DFT results

When Be2CuScTe4 [Aem2] is calculated with SevenNet-0+D3(BJ) (machine-learned potential), the incompressibility is 51 GPa. We ran HSE06 on MoMn2Ga intermetallic [Fm-3m, #225] (remark: doubtful) and found that its total magnetic moment per atom is 1.45 μB per atom. We ran PET-OMat-S (machine-learned potential) on MnNi5Fe2 intermetallic [I4/mmm, #139] and found that its atomic volume is 11.2 A^3/atom. When UAu2 intermetallic [Cmmm, #65] (biaxially strained by +3% in the (001) plane, cell otherwise fixed) is calculated with HSE06 (remark: doubtful: the cells may be in different spin or electronic states, so their differences needn't come from the stated change), the maximum atom-resolved spin moment is 2.671 μB and the strain energy is 27.76 meV per atom. In experiments on unstrained UAu2 (P6/mmm), the ordered moment is 1 μB (for U, 2 K, magnetometry and neutron diffraction). When ordered Cs2SeTe0.5S1.5 [Cc, #9] (ordered, space group P1, 62% unlike pairs) is calculated with PBEsol, the directionally averaged hole effective mass (harmonic mean) is 1.952 mₑ. We ran MACE-MPA-0 (machine-learned potential) on LiYbPb [P-6m2] and found that its atomic volume is 26.3 A^3/atom. When it is measured, the volume is 25.42 Å³/atom (293 K, diffraction). We ran PBEsol on the lithium niobium oxide Li3NbO4 [I-42m, #121] (remark: doubtful) and found that its directionally averaged hole effective mass (harmonic mean) is 2.184 mₑ. We ran PBEsol+SOC on HfFeNi6 [P4/mmm] (-1% uniaxial strain along [001]) and found that its total magnetic moment per atom is 0.57 μB per atom. We ran r2SCAN on Co2AgCuAl6 intermetallic [P3m1, #156] (pressure: 3 GPa) and found that its atomic volume is 14.3 A^3/atom. When L12 TiRh3 (applied [110]–[001] shear of +5.4%) is calculated with r2SCAN, the N(E) within ~0.2 eV of EF is 0.880 states/eV per atom, the Fermi velocity averaged over the Fermi surface is 4.169 10⁵ m/s, the strain energy is 22.53 meV per atom and the shear stress is 9.606 GPa. We ran SevenNet-0 (machine-learned potential) on Ba3GeO [Pm-3m, #221] and found that its ΔEf is -1.33 eV/atom. We ran PET-MAD-S 1.6 (machine-learned potential) on Ag3PS4 [I-42m] (-1% biaxial strain in the (001) plane) and found that its atomic volume is 21.7 A^3/atom. Experimentally, unstrained Ag3PS4 (Pmn21) has a volume of 21.32 Å³/atom (diffraction). When Al2B3As3Sb2 [Imm2, #44] is calculated with PET-OMat-S (machine-learned potential), the incompressibility is 82 GPa. When LiIn3Sb2Te2 [P-4m2, #115] is calculated with evGW@r²SCAN, the theoretical lowest direct bandgap is 1.072 eV. When WMo2Si2C5 [P3m1, #156] is calculated with r2SCAN, the ΔEf is 0.26 eV/atom. When the barium yttrium oxide Ba5YO6 [C2/m, #12] is calculated with PBEsol, the atomic volume is 19.2 A^3/atom.